Calculated properties

wurtzite ZnTe in P63mc by r²SCAN => volume per atom 28.6 A^3/atom [experiment: volume = 27.59 Å³/atom (diffraction)]
wurtzite-derived Mg₂N₃P, uniaxial [001] strain of +1% by BLYP => volume per atom 11.3 A^3/atom [experiment: unstrained Mg2N3P (Cmc21): volume = 10.87 Å³/atom (diffraction)]
Cu₂InRh in P4/mmm by TM => volume per atom 14.0 A^3/atom
wurtzite aluminium arsenide in P6₃mc, uniaxial [0001] strain of -2.4% by SG4 => volume per atom 22.4 A^3/atom [experiment: unstrained AlAs (F-43m): volume = 22.67 Å³/atom (diffraction)]
La2MgZnN in P4/mmm, at 4.5 GPa by HISS => volume per atom 21.5 A^3/atom
AuBrClCs₄I in P2/m by GGA-PBEsol => volume per atom 46.9 A^3/atom
Ru5Cu3 in P-6m2 by GGA-PBEsol => volume per atom 12.8 A^3/atom
Au₃Pt₂ in R3̄m by EAM (force field) => volume per atom 17.4 A^3/atom